Simulation summary

crystal & symmetry & system & theory & remark & calculated energy gap [eV] & measured \\
\hline
Li3SbTe3 & R3m & - & HSE & - & 1.81 & - \\
As2Ba4Ge3Li3 & Pmm2 & - & r²SCAN & - & 0.00 & - \\
As3NaSn2 & Cmc21 & - & GGA-PBEsol & - & 0.19 & - \\
monoclinic lanthanum tantalate & - & - & an optimally tuned hybrid with spin-orbit coupling & - & 5.55 & - \\
NaSeO2F & Cc & - & r²SCAN & - & 3.06 & - \\
Ga2GeIr2 & Pbcn & - & HSE & - & 0.00 & - \\
AgO & F-43m & - & r²SCAN & - & 0.00 & AgO (P21/c): band gap = 1.1 eV (upper end of a quoted experimental range) \\
AuSbSi & R3m & - & r²SCAN & - & 0.78 & - \\
Bi2PbTe2 & R-3m & - & r2SCAN+rVV10 & - & 0.00 & - \\
HLiO3PTl & P31c & - & r2SCAN+rVV10 & - & 4.38 & - \\
HoAl3(BO3)4 & R32 & - & HSE & 4f levels left out & 7.53 & - \\
LiP2Rh2 & P-4m2 & - & r²SCAN & - & 0.00 & - \\
monoclinic strontium aluminate & - & - & HSE & - & 5.95 & band gap = 6.5 eV \\
zincblende beryllium selenide & F-43m & - & HSE & - & 3.49 & band gap = 4.3 eV (adamantine, 300 K) \\
hafnium diselenide & R-3m & - & optB86b-vdW & - & 0.24 & HfSe2 (1T octahedral layered, P-3m1): band gap = 1.13 eV \\
Sr6Si2NH & I4/m & start: r²SCAN & GW (G₀W₀@r2SCAN) & - & 1.18 & - \\
potassium selenocyanate & P21/c & - & r2SCAN+rVV10 & - & 4.35 & - \\
RbLiTlAsO4 & Cmc21 & - & r2SCAN+rVV10 & - & 3.88 & - \\
I4PbSn & P2/m & - & HSE & - & 2.55 & - \\
calcium chloride iodide & P3m1 & - & G0W0 with spin-orbit coupling & - & 6.13 & - \\
tetraphosphorus nonaoxide & Pm & - & r²SCAN & - & 4.04 & - \\
H4MgSr & Cmc21 & - & HSE & - & 3.70 & - \\
Na2S2Zn & Ibam & - & HSE & - & 3.63 & - \\
Sr3BiBr3 & Pm-3m & - & DD-r2SCANH with spin-orbit coupling & - & 2.41 & - \\